{"formula": "SrAg2Te2", "sg": "C2/c", "xc": "r²SCAN", "directionally averaged hole effective mass (harmonic mean) [mₑ]": 0.464, "total-energy difference E − E_P-3m1 [meV atom⁻¹]": 62.43}
{"formula": "CaBaP2Te3Se3", "sg": "P1", "xc": "r2SCAN+D3(BJ)", "heat of formation [eV/atom]": -0.9}
{"formula": "CaIr2Ga2", "sg": "P4/mbm", "xc": "optB88-vdW", "DOS within ~0.2 eV of EF [states/eV per atom]": 0.286}
{"formula": "SrCuNi2F8", "sg": "Cmmm", "xc": "MACE-MPA-0 (machine-learned potential)", "bulk elastic modulus [GPa]": 64}
{"formula": "Bi2SbS", "sg": "R-3m", "xc": "N12", "cell volume per atom [Å³ per atom]": 28}
{"formula": "TiZrCN", "sg": "R3m", "case": "-1.6% uniaxial strain parallel to [1-100]", "xc": "PET-OMAD-S (machine-learned potential)", "ΔE vs. the undeformed cell [meV atom⁻¹]": 3.290, "uniaxial stress (tension positive) [GPa]": -6.053}
{"formula": "La2NiAlO6", "sg": "R-3", "case": "AFM, alternating (10-10) planes", "xc": "HSE06", "calculated band gap [eV]": 2.4}
{"formula": "KCrO2", "sg": "C2/m", "xc": "PBEsol", "cell volume per atom [Å³ per atom]": 12, "experimental value": "KCrO2 (R-3m): volume 11.97 Å³/atom (diffraction)"}
{"formula": "Mg2PN3", "sg": "Cmc21", "case": "+2.4% biaxial strain in the (100) plane", "xc": "PBEsol", "cell volume per atom [Å³ per atom]": 11, "experimental value": "unstrained Mg2PN3 (Cmc21): volume 10.87 Å³/atom (diffraction)"}
{"formula": "Pb4Sn2S3Se3", "sg": "Cm", "case": "biaxially strained by -1% in the (100) plane", "xc": "optB88-vdW", "cell volume per atom [Å³ per atom]": 29}
{"formula": "ZrNbSi2Bi2", "sg": "P4mm", "case": "+1.2% uniaxial strain along [001]", "xc": "PET-MAD-S 1.6 (machine-learned potential)", "cell volume per atom [Å³ per atom]": 21}
{"formula": "MnFe2Ni2Ir7", "sg": "Cmm2", "xc": "PBEsol", "crystallographic density Dx [g cm⁻³]": 17.60, "mean NN distance [Å]": 2.552, "lattice parameter a [Å]": 5.277, "lattice parameter b [Å]": 15.71, "lattice parameter c [Å]": 7.418, "mean distance between the manganese site and the 12 closest atoms [Å]": 2.638}
{"formula": "Y2GaAl", "sg": "P4/mmm", "xc": "PET-OMat-S (machine-learned potential)", "cell volume per atom [Å³ per atom]": 23}
{"formula": "AgHf2N3", "sg": "P-3m1", "xc": "HSE06", "heat of formation [eV/atom]": -1.2}
{"formula": "MgHf2B6", "sg": "P6/mmm", "xc": "PBEsol", "elastic tensor component C33 [GPa]": 439.3, "elastic tensor component C44 [GPa]": 202.0, "Voigt-Reuss-Hill Poisson ratio ν_VRH": 0.142, "longitudinal wave speed cL in a polycrystal [km s⁻¹]": 7.738, "isotropic aggregate VS [km s⁻¹]": 4.999, "Debye temperature (elastic) [K]": 767.4}
{"formula": "Ca2SiO4", "sg": "P21/m", "xc": "r²SCAN", "cell volume per atom [Å³ per atom]": 13, "experimental value": "Ca2SiO4 (P21/c): volume 12.36 Å³/atom (diffraction)"}
{"formula": "HfNb3Co8Ru4", "sg": "Pm-3m", "xc": "HSE06", "remark": "doubtful: it includes the strain energy of another functional's geometry", "heat of formation [eV/atom]": -0.2}
{"formula": "CaNiN", "sg": "P4/mmm", "case": "+0.8% uniaxial strain parallel to [001]", "xc": "PBEsol+DMFT", "largest lasting magnetic moment of any d shell in the paramagnetic regime [Bohr magnetons]": 0.182, "max. instantaneous d moment [Bohr magnetons]": 1.027, "quasiparticle mass enhancement factor m*/mb": 1.528}
{"formula": "Nb4W5Mo", "sg": "P4/mmm", "case": "-2.4% uniaxial strain along [100]", "xc": "PBEsol", "cell volume per atom [Å³ per atom]": 16}
{"formula": "CuFeCoSnGe", "sg": "Pmma", "case": "spin spiral with a rotation angle of 90°", "xc": "HSE06", "remark": "doubtful", "relative energy ΔE (FM start = 0) [meV per Fe atom]": 63.30}
{"formula": "Cr2MoVN4", "sg": "P-6m2", "case": "-2.25% biaxial strain in the (0001) plane", "xc": "PBEsol", "DOS within ~0.2 eV of EF [states/eV per atom]": 0.479, "ΔE vs. the undeformed cell [meV atom⁻¹]": 21.14, "half-trace of the in-plane stress tensor (compression negative) [GPa]": -18.07}
{"formula": "VNiAs", "sg": "Pnma", "case": "+3% uniaxial strain parallel to [100]", "xc": "PBEsol+DMFT", "largest lasting magnetic moment of any d shell in the paramagnetic regime [Bohr magnetons]": 0.300, "max. instantaneous d moment [Bohr magnetons]": 1.936, "quasiparticle mass enhancement factor m*/mb": 1.365}
{"formula": "BaAgCuPb2", "sg": "P4/nmm", "xc": "HSE12", "DOS within ~0.2 eV of EF [states/eV per atom]": 0.414}
{"formula": "LaAg2O4", "sg": "I41/a", "case": "+1.5% biaxial strain in the (001) plane", "xc": "PBEsol", "calculated band gap [eV]": 0.0}
{"formula": "CsAu2As", "sg": "Cmcm", "xc": "r²SCAN", "heat of formation [eV/atom]": -0.5}
{"formula": "In3GaS4Te2", "sg": "Cm", "case": "at 4.5 GPa", "xc": "r²SCAN", "lattice parameter a [Å]": 12.95, "lattice parameter b [Å]": 3.896, "lattice parameter c [Å]": 11.20, "crystallographic density Dx [g cm⁻³]": 5.134, "mean NN distance [Å]": 2.436, "minimum first-shell distance around Te [Å]": 2.581}
{"formula": "GdC2", "sg": "C2/c", "xc": "rMS-RPBEl", "remark": "doubtful: it includes the strain energy of another functional's geometry", "heat of formation [eV/atom]": -0.2, "experimental value": "GdC2 (I4/mmm): formation enthalpy -25 kcal/mol (298 K)"}
{"formula": "Ba3Fe2O5", "sg": "Immm", "xc": "CHGNet 0.3.0 (machine-learned potential)", "lowest zone-center optical phonon frequency (negative if imaginary) [cm^-1]": -30.02}
{"formula": "Y4AlBi5", "sg": "I4/m", "xc": "r²SCAN", "cell volume per atom [Å³ per atom]": 31}
{"formula": "BaCaAg2As2", "sg": "P-3m1", "case": "+0.75% uniaxial strain along [11-20]", "xc": "GW (G₀W₀@HSE06)", "calculated band gap [eV]": 0.5}
{"formula": "Y2C3N6", "sg": "R-3c", "case": "biaxially strained by +1.2% in the (0001) plane", "xc": "r²SCAN", "ΔE vs. the undeformed cell [meV atom⁻¹]": 1.039, "half-trace of the in-plane stress tensor (compression negative) [GPa]": 1.115}
{"formula": "TiAgAl3", "sg": "P3m1", "case": "pressure: 5 GPa", "xc": "OFR2", "DOS within ~0.2 eV of EF [states/eV per atom]": 0.590}